First-principles data

compound; space group; case; method; remark; result; lab value
O32PbZr15; P1; -; PBE0; -; magnetic moment 0.0 Bohr magnetons per atom; -
AgBaGdTe3; Cmcm; -; r2SCAN meta-GGA; -; "density ρ 6.55 g/cm3; E_hull (compound itself excluded from the hull) -35 meV/atom; cohesive energy 4.11 eV per atom"; -
HoO6RhSr3; R-3c; (11-20) face; r2SCAN meta-GGA; -; specific surface energy 1.0 J/m²; -
Ga2LaRu; Cmcm; -; r2SCAN meta-GGA; -; magnetic moment 0.0 Bohr magnetons per atom; -
Bi8Ca3MgO24Sn4; R3; ISPIN = 1; HSE06 hybrid DFT; -; computed energy gap 4.3 eV; -
PdTh2; I4/mcm; -; r2SCAN+rVV10; -; "elongation of the equilibrium crystal shape 1; ECS flatness 1.01; weighted surface energy of the Wulff shape 1.51 J/m²; formation energy of a 5-nanometer particle -0.200 eV per atom; ECS sphericity 0.97; {001} Wulff area fraction 4.5 %"; -
GeSe3Tl2; P-1; (10-1) face; r2SCAN+rVV10; -; specific surface energy 0.2 J/m²; -
B2Pt13; P-1; -; r2SCAN meta-GGA; -; incompressibility 235 GPa; -
Ho2Au2In; P4/mbm; (100) surface; r2SCAN meta-GGA; -; specific surface energy 1.2 J/m²; -
PrRuSi; P4/nmm; -; r2SCAN meta-GGA; -; "density ρ 7.14 g/cm3; E_hull (compound itself excluded from the hull) -35 meV/atom; electronic DOS g(EF) 0.65 per eV per atom"; -
L12 titanium trialuminide; Pm-3m; interstitial hydrogen (H_i); r2SCAN meta-GGA; -; "single-atom hydrogen binding energy in the host -0.69 eV; volume change on inserting one H atom 1.8 Å3; change in total magnetic moment of the cell on adding one H atom 0.00 Bohr magnetons"; -
Mg4NiRh; P6222; (10-12) surface, no spin; r2SCAN+rVV10; -; specific surface energy 1.4 J/m²; -
BCu2InSe4; I-4; -; r2SCAN meta-GGA; -; ΔHf -0.3 eV per atom; -
PbVO(P2O7); P212121; -; r2SCAN+U; -; volume 13 Å³/atom; -
Ag16Hg8MnSe32Sn7; Cm; -; r2SCAN+rVV10; -; "largest atomic magnetic moment 3.75 Bohr magnetons; saturation magnetisation μ_0M_s 0.02 T; spin polarization ratio at the Fermi energy (absolute value) 74 %; energy by which FM order is favored over the best competing order 18 meV per magnetic atom"; -
MgS5Zn4; P3m1; -; an optimally tuned hybrid with spin-orbit coupling; -; computed energy gap 4.5 eV; -
AsCu3S4; Pmn2_1; -; DFT (PBEsol); -; magnetic moment 0.0 Bohr magnetons per atom; -
Ag8Al8Cd15O32Ta; I-4; -; r2SCAN meta-GGA; -; "density ρ 6.19 g/cm3; E_hull (compound itself excluded from the hull) 163 meV/atom; cohesive energy 4.28 eV per atom; electronic DOS g(EF) 0.06 per eV per atom"; -
α-molybdenum digermanide; -; Mg as a dilute alloying solute; r2SCAN meta-GGA; -; "ΔH_sol(Mg) 1.11 eV; E_sol(Mg) at the solubility limit 1.57 eV; change in crystal volume on incorporating a single magnesium impurity 3.4 Å3"; -
BaAl2Ge2; Pnma; -; r2SCAN+rVV10; -; ΔHf -0.5 eV per atom; -
Nb5Si3B; P63/mcm; -; DFT (PBEsol); -; "density ρ 7.11 g/cm3; E_hull (compound itself excluded from the hull) -7 meV/atom; electronic DOS g(EF) 0.49 per eV per atom"; -
dolomite-type B2O6SnSr; -; -; r2SCAN+rVV10; -; volume 12 Å³/atom; volume 11.82 Å³/atom (diffraction)
Ca3Cl8Na2; R-3m; -; r2SCAN meta-GGA; -; "shear modulus 6.9 GPa; Young's modulus E 18.7 GPa"; -
stannite copper cadmium tin selenide; -; -; r2SCAN+rVV10; -; ΔHf -0.4 eV per atom; -
Ca2In2O5; Ima2; -; HSE06 hybrid DFT; -; computed energy gap 2.4 eV; -
Cd4Cl6O13Te6; P-1; (101) face; r2SCAN+rVV10; -; specific surface energy 0.6 J/m²; -
CdMg2Te3; Cc; -; DD-RSH-CAM with spin-orbit coupling; -; computed energy gap 3.0 eV; -
CrO36Zn35; P3m1; -; r2SCAN meta-GGA; -; volume 12 Å³/atom; -
Bi6CoO12; P-1; -; r2SCAN meta-GGA; -; ΔHf -1.1 eV per atom; -
Sr4Hf3O10; I4/mmm; -; HSE06 hybrid DFT; -; computed Eg^dir 5.52 eV; -
Gd3O24Y13; P1; -; r2SCAN meta-GGA; the magnetic order is undecided; magnetic moment 0.2 Bohr magnetons per atom; -
Al2BeN4Si; I-42m; -; an optimally tuned hybrid; -; computed energy gap 5.5 eV; -